Simulation summary

## PbZnTe2 (lead zinc telluride) (space group R-3m)
DFT (PBEsol) results
volume: 27 Å³ per atom

## In6AlP5Sb2 (space group R3m), (0001) plane strained biaxially by -1.2%
DFT (r2SCAN) results
volume: 27 Å³ per atom

## wurtzite CdSe, -1.2% strain applied along the [1-100] axis
DFT (r2SCAN) results
volume: 29 Å³ per atom
experiment: unstrained CdSe (P63mc): volume 28.05 Å³/atom (diffraction)

## PbGeSi (space group P-3m1), (0001) plane strained biaxially by +1.2%
DFT (PBEsol) results
volume: 26 Å³ per atom

## PdCo2Sn4 (space group C2/m), +1.6% biaxial strain in the (100) plane
MACE-MPA-0 (machine-learned potential) results
volume: 19 Å³ per atom

## C4H6O2 (space group Fdd2), at 4 GPa
HSE06+D3 results
volume: 8 Å³ per atom

## WCu8 intermetallic (space group I4/mmm)
PET-OMat-S (machine-learned potential) results
volume: 12 Å³ per atom

## W2Mo4AlGa (space group P-1), Pmmm order
DFT (PBEsol) results
volume: 15 Å³ per atom